Calculated properties

Crystal	Symmetry	System	experiment	Method	Remark	Result
ordered Hf₀.₅Zr₀.₅Si₂N₄	Pm	-	-	DFT (PBEsol)	-	ρ 4.791 g cm⁻³; avg. NN distance r_NN 1.778 Å; a-axis length 7.784 Å; unit-cell edge length b 3.058 Å; cell parameter along the c axis 7.902 Å; lattice parameter β (conventional cell) 114.5 degrees
CdZnSn2Sb4	Ama2	-	-	MACE-MPA-0 (machine-learned potential)	-	formation energy per atom 0.0 eV per atom
GaInO₄Zn	R3m	-3.6% uniaxial strain along [0001]	-	PET-OMAD-S+D3(BJ) (machine-learned potential)	-	strain energy per atom 8.395 meV/atom; uniaxial tensile stress (negative in compression) -6.327 GPa
F₇K₂Mn₂Rb	I4/mmm	+0.5% biaxial strain in the (001) plane	-	MACE-MPA-0 (machine-learned potential)	not the ground state	strain energy per atom 0.226 meV/atom; mean in-plane normal stress in the tension-positive convention 0.420 GPa
HfKLaO₄	P4/nmm	-	-	mBJ	-	m_e* 3.44 m_0
MgS	P6₃mc	-0.75% biaxial strain in the (11-20) plane	-	DFT-LDA	-	calculated electronic band gap 3.1 eV
NaMgAlSe3	C2/c	-	-	MACE-MPA-0 (machine-learned potential)	-	formation energy per atom -0.9 eV per atom
ordered In₀.₅Ga₀.₅AlSe₃	R3	+2% uniaxial strain along [11-20], other dimensions held	-	WC	-	strain energy per atom 3.149 meV/atom; uniaxial tensile stress (negative in compression) 2.231 GPa
Ge₄Si₃Ti	P-43m	-	-	GFN1-xTB (tight binding)	without LO-TO splitting	maximum zone-center phonon frequency (no LO-TO splitting) 304 cm^-1
CoIrSi₂	P2₁	+3.6% biaxial strain in the (001) plane	-	DFT (PBEsol)	-	atomic volume 12 Å³ per atom
GeSc₂Te₄	I-4m2	-	-	DFT (PBEsol)	-	atomic volume 28 Å³ per atom
C	-	isolated sheet	-	GFN1-xTB (tight binding)	without LO-TO splitting	maximum zone-center phonon frequency (no LO-TO splitting) 1504 cm^-1
Cs₄PbSe₆Sn	Cm	-	-	PET-OMat-S (machine-learned potential)	without LO-TO splitting	maximum zone-center phonon frequency (no LO-TO splitting) 247 cm^-1
Ni	Fd-3m	-	Ni (Fm-3m): volume = 10.94 Å³/atom (diffraction)	DFT (PBE)	-	atomic volume 11 Å³ per atom
MoCo2NiSi8	R3m	-	-	DFT (PBE)	-	calculated electronic band gap 0.0 eV
N₂SZr₂	P-3m1	+1.2% biaxial strain in the (11-20) plane	-	DFT (PBEsol)	without LO-TO splitting	maximum zone-center phonon frequency (no LO-TO splitting) 587 cm^-1
As₂GaIn₂Sb	Imm2	-	-	revTPSS	-	atomic volume 29 Å³ per atom
AlB₃N₄	P-43m	-	-	MACE-MPA-0 (machine-learned potential)	-	formation energy per atom -1.0 eV per atom
ordered ZnS₀.₈₇₅Se₀.₁₂₅	P3m1	+1.5% biaxial strain in the (0001) plane	-	Stillinger-Weber (force field)	-	strain energy per atom 3.099 meV/atom; mean in-plane normal stress in the tension-positive convention 1.676 GPa
CoCu₈Ni₃	Pm-3m	-2.4% biaxial strain in the (110) plane	-	DFT (PBE)	-	ρ 7.512 g cm⁻³; avg. NN distance r_NN 2.355 Å; shortest bond length from Co to its first coordination sphere 2.366 Å; first-shell Co bond distance (max.) 2.399 Å; lattice strain Δd/d_0 of the (110) planes 3.445 %
BiBrNb	P3m1	-	-	PBE+D3(BJ)	-	atomic volume 24 Å³ per atom
LuO₄Ta	P2/c	-3% biaxial strain in the (001) plane	unstrained LuO4Ta (P2/c): volume = 11.92 Å³/atom (diffraction)	DFT (PBE)	-	atomic volume 12 Å³ per atom
C-type O₃Sc₂	-	-	density = 3.864 g/cm³ (body-centred cubic)	DFT (PBEsol)	-	ρ 3.907 g cm⁻³
AsMnNaO₄	Pnma	-	-	PBE+U	-	maximum site-projected spin moment 4.640 μB